1. NaBrF2 (space group P6_3/mmc, #194), -0.5% uniaxial strain along [0001]: r2SCAN meta-GGA (remark: without LO-TO splitting) highest optical phonon frequency at Γ 521 cm-1
2. Mn4Pd3Cu (space group P4/mmm): DFT (PBEsol) (remark: not the ground state; without LO-TO splitting) highest optical phonon frequency at Γ 239 cm-1
3. MgCdSi2P4 (space group I-4): DFT-LDA (remark: without LO-TO splitting) highest optical phonon frequency at Γ 491 cm-1
4. lutetium tungsten oxide LuWO4 (space group P2/c, #13), +2.4% biaxial strain in the (010) plane, other dimensions held: DFT (PBEsol) (remark: without LO-TO splitting) highest optical phonon frequency at Γ 783 cm-1
5. ZnGa2SiP4 (space group I-42m): WC (remark: without LO-TO splitting) highest optical phonon frequency at Γ 473 cm-1
6. NiCu3Ag2 (space group P-3m1), +1% uniaxial strain along [0001]: PET-OMAD-S (machine-learned potential) (remark: without LO-TO splitting) highest optical phonon frequency at Γ 266 cm-1
7. lanthanum gallium oxide La3GaO (space group Pm-3m, #221): SevenNet-l3i5 (machine-learned potential) (remark: without LO-TO splitting) highest optical phonon frequency at Γ 283 cm-1
8. Au-Cu-In compound AuCu5In2 (space group I4/mmm, #139): DFT (PBEsol) (remark: without LO-TO splitting) highest optical phonon frequency at Γ 221 cm-1
9. Mo-Pt compound MoPt3 (space group I4/mmm, #139): DFT (PBEsol) (remark: without LO-TO splitting) highest optical phonon frequency at Γ 185 cm-1
10. molybdenum phosphide MoP (space group Cmcm, #63): PET-MAD-S 1.6 (machine-learned potential) (remark: without LO-TO splitting) highest optical phonon frequency at Γ 452 cm-1; vs expt.: MoP (P-6m2): highest zone-centre phonon = 409 cm⁻¹ (single crystal, Raman at room temperature)
11. Cd5SeTe4 (space group R3m, #160), -3% biaxial strain in the (0001) plane, other dimensions held: r2SCAN meta-GGA (remark: without LO-TO splitting) highest optical phonon frequency at Γ 197 cm-1
12. KNaYScS4 (space group P2/m, #10): r²SCAN+D3(BJ) (remark: without LO-TO splitting) highest optical phonon frequency at Γ 313 cm-1